Computed values

Formula; Space group; Case; Theory; Remark; Result; expt.
InBi; P4/nmm; +1.6% biaxial strain in the (001) plane; r2SCAN; doubtful: it relaxed to a cell whose proportions differ from the given one's by over 8%; "density of states within about 0.2 eV of the Fermi energy 0.277 states/eV per atom; mean Fermi velocity ⟨v_F⟩ 6.554 10⁵ m/s; E_strained − E_unstrained 1.807 meV atom⁻¹; average of the two in-plane principal stresses (tension taken as positive) 0.578 GPa"; -
Sc2RuCo; P4/mmm; -; HSE06; -; "density of states within about 0.2 eV of the Fermi energy 0.309 states/eV per atom; mean Fermi velocity ⟨v_F⟩ 8.220 10⁵ m/s"; -
PtCu2Al; P2/m; -; PET-OMAD-S (machine-learned potential); -; average volume per atom 13 Å³ per atom; -
BaSrAl2Ga2O8; P-3; +1% biaxial strain in the (0001) plane, other dimensions held; r2SCAN; -; "lowest optical phonon frequency at Γ (imaginary shown as negative) 64.38 1/cm; one-third of the trace of the high-frequency dielectric tensor 3.062; long-wavelength index of refraction (isotropic average) 1.750; birefringence n_∥ − n_⊥ relative to the optic axis -0.049"; -
LiThNSe; R-3m; -; r2SCAN+D4; -; formation enthalpy -1.9 eV per atom; -
L12 Ni3Ge; -; -4.5% biaxial strain in the (111) plane; PBEsol; without LO-TO splitting; highest phonon wavenumber at q = 0 (without LO–TO splitting) 369 1/cm; -
HfZr2S2Se4; P3m1; +1.5% biaxial strain in the (0001) plane, other dimensions held; rev-vdW-DF2; -; calculated E_g 0.4 eV; -
HgCdZn2Se4; Pmm2; -; DD-PBE0; -; calculated min. direct gap 1.101 eV; -
Hf4S5Te3; P3m1; -; rVV10; -; average volume per atom 26 Å³ per atom; -
MgSbS2Br; C2/m; -; PET-OMAD-S (machine-learned potential); -; average volume per atom 23 Å³ per atom; -
RhPt4Al5; P4/mmm; -; LAK; -; calculated E_g 0.0 eV; -
Hf2TiN; Immm; -; PBEsol; -; "lowest optical phonon frequency at Γ (imaginary shown as negative) 131.1 1/cm; electron-phonon coupling strength λ 0.336; electronic mean free path ℓ at 300 K 5.815 nm"; -
Ir2AsPO8; Imm2; -; r2SCAN; -; net magnetic moment μ 0.0 μB/atom; -
ZrAl; Pnma; -; rMS-RPBEl; -; calculated E_g 0.0 eV; ZrAl (Cmcm): band gap 0 eV (metallic, no gap)
In3AlP4; I-42m; -0.8% biaxial strain in the (100) plane; PET-OMAD-S (machine-learned potential); -; "E_strained − E_unstrained 0.868 meV atom⁻¹; average of the two in-plane principal stresses (tension taken as positive) -0.728 GPa"; -
MoAl4; R-3m; -; r2SCAN+SOC; -; average volume per atom 16 Å³ per atom; -
TiWSi2O8; Imm2; -; PBEsol; doubtful: two programs disagree under PBEsol; density of states within about 0.4 eV of the Fermi energy 0.289 states/eV per atom; -
Cu3AgCl4; I-42m; -; HSE06; -; average volume per atom 22 Å³ per atom; -
BaSrTe2; P4/mmm; -; HSE06; -; calculated min. direct gap 2.403 eV; -
Cs2SrMgBi2; P-4m2; -; r2SCAN; -; average volume per atom 44 Å³ per atom; -
HfTa2TiN2; Pm; -; PBEsol; -; room-temperature resistivity 33 micro-ohm cm; -
InGa3P3Sb; R3m; +1% biaxial strain in the (0001) plane, other dimensions held; PBEsol; -; "E_strained − E_unstrained 2.352 meV atom⁻¹; average of the two in-plane principal stresses (tension taken as positive) 1.572 GPa"; -
Mg2ZnCd3Se2Te4; C2; -; r2SCAN; -; electron effective mass 0.14 m_e; -
MgZn2O3; P-4m2; -; HISS+SOC; -; calculated min. direct gap 3.869 eV; MgZn2O3 (alloy, P63mc): band gap 3.99 eV (film, optical transmission)
Pt2SeS; Fmmm; -; HSE06; -; formation enthalpy -0.6 eV per atom; -
Mg2BeHg3Te6; P3m1; on the lattice of Mg2BeCd3Te6; r2SCAN; -; "average nearest-neighbor distance 2.727 Å; average distance from the Hg site to its 4 nearest neighbors 2.814 Å"; -
CsO4I; F-43m; -; r2SCAN; -; average volume per atom 25 Å³ per atom; CsO4I (Pnma): volume 21.20 Å³/atom (diffraction)
CoPd3; Pm-3m; -; r2SCAN; doubtful; "density of states within about 0.2 eV of the Fermi energy 1.270 states/eV per atom; mean Fermi velocity ⟨v_F⟩ 2.698 10⁵ m/s; spin polarisation in the vicinity of the Fermi level -63.94 %"; -
LuAl; Pm-3m; -; r2SCAN; -; "lattice parameter along the a axis 3.492 Å; mass density 7.873 g/cm^3; average nearest-neighbor distance 3.024 Å; average distance from Lu to its 8 nearest neighbors 3.024 Å"; -
HfCrC; P3m1; -; HSE06; -; net magnetic moment μ 0.7 μB/atom; -
Rh4Ni; I4/m; at 5 GPa; r2SCAN; -; volumetric change -1.757 %; -
AgF; P63/mmc; +1.2% biaxial strain in the (0001) plane; r2SCAN; -; average volume per atom 14 Å³ per atom; unstrained AgF (Fm-3m): volume 14.89 Å³/atom (diffraction)